Computed values

Q: What does DFT (LDA) give for ordered GeZr₀.₅Ti₀.₅O₃ (P4/mmm)?
A: The effective mass of electrons is 0.25 m_0.

Q: What does r2SCAN+rVV10 give for Sn₃SSe₂ (P3̄m1) (in the Pb₃SSe₂ lattice)?
A: The calculated VBM–CBM gap is 0.0 eV.

Q: What does HSE06@PBE give for WMo3Te8 (Pmm2) (-0.8% biaxial strain in the (010) plane)?
A: The calculated direct band gap is 1.262 eV.

Task: estimate the DFT-PBEsol result for AlBN₂ (Cm) (+1.6% equibiaxial strain in (100)).
Answer: d_max from B to its first coordination shell 1.530 angstrom and strain along the (100) plane normal -1.334 %

Q: What does DFT-PBEsol give for ScInAl₂O₆ (R3) (-2% equibiaxial strain in (112̄0))?
A: The softest optical mode frequency at q = 0 (negative if unstable) is 165.4 cm⁻¹.

Q: What does DFT-PBE give for Lu₂ScAlO₆ (P4/mmm)?
A: The atomic volume is 11 Å3/atom.

Task: estimate the PET-OMat-S (machine-learned potential) result for a 2D sheet of PbSe (lead(II) selenide) (uniaxial strain of +0.5% in the sheet plane, transverse to the shortest primitive vector).
Answer: softest optical mode frequency at q = 0 (negative if unstable) 25.19 cm⁻¹

Q: What does DFT-r2SCAN give for Sn4SSe7 (C2)?
A: The density is 4.570 g/cm^3, the average nearest-neighbour interatomic distance is 2.515 angstrom, the unit-cell parameter a is 12.01 angstrom, the unit-cell edge length b is 6.104 angstrom, the unit-cell parameter c is 12.09 angstrom and the conventional unit cell angle β is 119.6 degrees.

Task: estimate the optB86b-vdW result for L10 PtMn (remark: doubtful: the run may have ended in a false, metastable or unconverged electronic or spin state).
Answer: atomic volume 14 Å3/atom
Experiment gives it a volume of 14.66 Å³/atom (diffraction).

Q: What does DFT-PBEsol give for CsTlTiH₆ (P3m1) (remark: doubtful)?
A: The effective mass of electrons is 1.55 m_0.

Task: estimate the GFN1-xTB (tight binding) result for ordered WS₁.₇₅Se₀.₂₅ (P3m1) (uniaxially strained by +2.4% along [11̄00], zero transverse strain).
Answer: calculated direct band gap 1.314 eV

Q: What does DFT-PBE give for Mg2HgSeTe2 (I-4m2) (+3.6% biaxial strain in the (001) plane, other dimensions held)?
A: The softest optical mode frequency at q = 0 (negative if unstable) is 25.99 cm⁻¹.

Q: What does DFT (LDA) give for AgAu₂ (Immm) (-4.5% equibiaxial strain in (001))?
A: The softest optical mode frequency at q = 0 (negative if unstable) is 73.98 cm⁻¹.

Q: What does DFT-r2SCAN give for AgAu₂Bi (F4̄3m)?
A: The calculated VBM–CBM gap is 0.0 eV.

Task: estimate the DFT-PBE result for ordered Al₀.₇₅Ga₀.₂₅P₀.₅As₀.₅ (Fmm2).
Answer: unit-cell parameter a 7.945 angstrom, unit-cell edge length b 7.947 angstrom, unit-cell parameter c 11.24 angstrom, density 3.391 g/cm^3 and average nearest-neighbour interatomic distance 2.418 angstrom

Q: What does DFT-PBEsol give for Sr2AsVO6 (P4/mmm)?
A: The atomic volume is 12 Å3/atom.